{"formula": "MgPt2Si", "sg": "Cmcm", "xc": "r²SCAN", "volume [Å³/atom]": 15.4}
{"formula": "XeNO3F (xenon fluoride nitrate)", "sg": "P2_1/c, #14", "xc": "r2SCAN+rVV10", "volume [Å³/atom]": 15.8}
{"formula": "magnesium cadmium telluride Mg4CdTe5", "sg": "P3m1, #156", "xc": "r2SCAN+rVV10", "volume [Å³/atom]": 33.7}
{"formula": "silver platinum selenide AgPt2Se3", "sg": "P-3m1, #164", "xc": "r2SCAN+rVV10", "volume [Å³/atom]": 20.3}
{"formula": "BiNiSe", "sg": "P213", "xc": "r²SCAN", "volume [Å³/atom]": 20.1}
{"formula": "C14 TaV2", "observed": "TaV2 (Fd-3m): volume = 15.29 Å³/atom (diffraction)", "xc": "r²SCAN", "volume [Å³/atom]": 14.9}
{"formula": "lanthanum aluminum germanide La2AlGe3", "sg": "Imm2, #44", "xc": "r²SCAN", "volume [Å³/atom]": 23.9}
{"formula": "lanthanum yttrium gallium oxide La24YGa7O48", "sg": "Cm, #8", "xc": "r2SCANh", "volume [Å³/atom]": 15.9}
{"formula": "Bi7Cu16HfO32", "sg": "C2", "xc": "r2SCAN+U", "volume [Å³/atom]": 11.4}
{"formula": "barium cobalt oxide Ba2CoO4", "sg": "Pnma, #62", "observed": "volume = 16.52 Å³/atom (diffraction)", "xc": "r²SCAN", "volume [Å³/atom]": 16.8}
{"formula": "Mo-Cu-Al compound Mo2CuAl5", "sg": "P4/mmm, #123", "xc": "r²SCAN", "volume [Å³/atom]": 14.5}
{"formula": "holmium boride HoB", "sg": "Cmcm, #63", "xc": "r2SCAN+rVV10", "volume [Å³/atom]": 17.7}